{"formula": "BaIr2GaB", "sg": "I4mm", "xc": "r2SCAN", "bulk resistivity times mean free path along the axis where the product is largest [×10⁻¹⁶ Ω m²]": 100}
{"formula": "C10H18MnN2O8", "sg": "P21/c", "xc": "r2SCAN+rVV10", "CBM effective mass [mₑ]": 7.20}
{"formula": "ThOTe", "sg": "P4/nmm, tetragonal", "xc": "r2SCAN+SOC", "bandgap (r2SCAN, SOC included) [eV]": 0.79, "lab value": "optical gap = 1.45 eV (at an unstated temperature, by optical absorption, on a single crystal)"}
{"formula": "Ta3Nb4In", "sg": "P4/mmm, tetragonal", "xc": "r2SCAN", "magnitude of CQ(In) [MHz]": 11.2, "highest In NQR frequency [MHz]": 1.87}
{"formula": "Pd3CuAu12", "sg": "P4/mmm, tetragonal", "xc": "r2SCAN", "unscreened free-electron (Drude) plasma energy [eV]": 7.12, "lowest plasmon excitation energy [eV]": 23.66, "LSPR quality factor −ε′/ε″ (λ = 633 nm)": 0.63, "total solar absorptance of an opaque surface [%]": 31, "daylight transmittance of a 10 nm film [%]": 34, "width of the photon-energy range with hyperbolic dispersion [eV]": 0.00}
{"formula": "C10H12O3", "sg": "P-1, triclinic", "xc": "r2SCAN+SOC", "VB spin splitting [meV]": 0.00, "valence-band spin-splitting coefficient α [eV Å]": 0.00, "SOC-induced conduction-band spin splitting [meV]": 0.00, "k-linear conduction-band spin-splitting coefficient [eV Å]": 0.00}
{"formula": "CdC2O4·3H2O", "sg": "P-1, triclinic", "xc": "r2SCAN+rVV10", "modulus of rigidity [GPa]": 12.8, "modulus of elasticity in tension [GPa]": 33.9, "Poisson's coefficient ν": 0.32, "mass density [g/cc]": 2.83, "bulk modulus under hydrostatic loading [GPa]": 28.9, "universal anisotropic index": 2.2}
{"formula": "C3H5LiO2", "sg": "P2_1/c, monoclinic", "xc": "r2SCAN+rVV10", "hole effective mass along b [mₑ]": 20, "hole effective mass at 14 degrees from the direction perpendicular to the ab plane [mₑ]": 28}
{"formula": "Ba4Mn3TiO12", "sg": "R-3m, rhombohedral", "xc": "r2SCAN+U", "electron occupation of the 2p subshell per oxygen atom": 5.1, "centroid of the occupied O 2p PDOS (E_VBM = 0) [eV]": -2.14}
{"formula": "AgCu3F7", "sg": "P-1, triclinic", "xc": "r2SCAN", "elastic tensor component C11 [GPa]": 95.1, "elastic tensor component C12 [GPa]": 44.1, "elastic tensor component C13 [GPa]": 37.9, "elastic tensor component C22 [GPa]": 102, "elastic tensor component C23 [GPa]": 45.0, "elastic tensor component C33 [GPa]": 86.0}
{"formula": "LaPd2SnP", "sg": "P4/nmm", "xc": "r2SCAN", "ħω_p [eV]": 3.81, "rms band velocity at the Fermi level [×10⁵ m/s]": 5.51, "product of resistivity and mean free path [×10⁻¹⁶ Ω m²]": 19.6, "smallest principal plasma frequency [eV]": 3.32, "Drude plasma energy (maximum over directions) [eV]": 4.04, "resistivity–mean free path product along the best axis [×10⁻¹⁶ Ω m²]": 17.7}
{"formula": "Sr2CaPd2", "sg": "P4/mbm, tetragonal", "xc": "r2SCAN", "electron occupation of the 4d subshell per palladium atom": 9.7, "Pd 4d-band center vs. EF (occupied states) [eV]": -2.55}
{"formula": "CaYAg3", "sg": "Cmcm, orthorhombic", "xc": "r2SCAN", "reflectivity at 450 nm [%]": 57, "reflectivity at 550 nm [%]": 68, "reflectivity at 633 nm [%]": 73, "reflectivity at 650 nm [%]": 74}
{"formula": "Mn2AtBr3", "sg": "P-3m1", "xc": "r2SCAN+U+rVV10", "Mn spin moment magnitude (with SOC) [μ_B]": 4.56}
{"formula": "LaMg4Co", "sg": "Pmma, orthorhombic", "xc": "r2SCAN", "bulk resistivity times mean free path along the axis where the product is largest [×10⁻¹⁶ Ω m²]": 29.1}
{"formula": "Sr2ZnBiP", "sg": "P21/m", "xc": "r2SCAN+rVV10", "ratio of bulk to shear moduli (K/G)": 1.73, "longitudinal wave speed cL [km s⁻¹]": 3.51, "transverse speed of sound [km s⁻¹]": 2.00, "mean sound speed [km s⁻¹]": 2.23, "θ_Debye [K]": 212, "minimum lattice thermal conductivity [W/m-K]": 0.43}